Calculated properties

According to N12, MgTiGa₆ [P4/mmm, #123] has an average volume per atom of 16 Å3/atom.
According to WC, Na₂CdCl₂Br₂ [I4/mmm, #139] has an average volume per atom of 29 Å3/atom.
According to DFT (LDA), α-LiMgN [F4̄3m, #216] has an average volume per atom of 10 Å3/atom.
At the BEEF-vdW level, Ta₂Mo [P3̄m1, #164] shows an average volume per atom of 17 Å3/atom.
Experiment gives unstrained MnGa2S4 (C2/c) a volume of 20.77 Å³/atom (diffraction). According to r²SCAN+rVV10, MnGa2S4 [I-4] (+1.5% biaxial strain in the (001) plane) has an average volume per atom of 22 Å3/atom.
At the DFT-r2SCAN level, Au₂InSn [R3m, #160] shows an average volume per atom of 23 Å3/atom.
At the PET-OMat-S (machine-learned potential) level, PbCdSe₂ [P4̄m2, #115] shows an average volume per atom of 35 Å3/atom.
According to DFT-r2SCAN, Co₃NiSi₂ [P4̄m2, #115] has an average volume per atom of 12 Å3/atom.
At the DFT-r2SCAN level, Ba₂Rh₂Zn [R3̄m, #166] shows an average volume per atom of 33 Å3/atom.
At the PET-OMat-S (machine-learned potential) level, ScRuNiIn [F4̄3m, #216] shows an average volume per atom of 16 Å3/atom.
At the DFT-HSE06 level, Sr₂Cd₃O₅ [Cmmm, #65] shows an average volume per atom of 16 Å3/atom.
At the PET-OMAD-S (machine-learned potential) level, Cu₂GaBSe₄ [I4̄, #82] shows an average volume per atom of 19 Å3/atom.
In experiments on Pt7Cu (Fm-3m), the volume is 14.77 Å³/atom (diffraction). According to rev-vdW-DF2, Pt7Cu [Fm-3m] has an average volume per atom of 15 Å3/atom.
At the r²SCAN+SOC level, WZrC₂ [P6̄, #174] shows an average volume per atom of 12 Å3/atom.
At the optB86b-vdW level, CaN₂Cl₂ [C2/m, #12] shows an average volume per atom of 25 Å3/atom.
At the r²SCAN+SOC level, La₃LuO₆ [P3m1, #156] shows an average volume per atom of 15 Å3/atom.
At the DFT-HSE06 level, Hf₂TiCoV₄Ge₄ [Amm2, #38] shows an average volume per atom of 15 Å3/atom.
According to DFT-HSE06, TaVC [Cm, #8] has an average volume per atom of 12 Å3/atom.
According to DFT-PBEsol, Zn₃Se₂Te [P3m1, #156] has an average volume per atom of 24 Å3/atom.
Experiment gives NbIr (P4/mmm) a volume of 15.68 Å³/atom (diffraction). According to PBEsol+SOC, L10 NbIr has an average volume per atom of 16 Å3/atom.
According to MACE-MPA-0+D3(BJ) (machine-learned potential), AuBiOSe [P4/nmm, #129] has an average volume per atom of 19 Å3/atom.
According to PET-OMat-S (machine-learned potential), MnFe₂Ga₃ [Cmmm, #65] has an average volume per atom of 15 Å3/atom.
According to DFT-HSE06, AlB₂P₃ [P3m1, #156] (-0.75% uniaxial strain along [0001]) has an average volume per atom of 14 Å3/atom.
According to rVV10, Sn2SSe3 [C2/m] has an average volume per atom of 26 Å3/atom.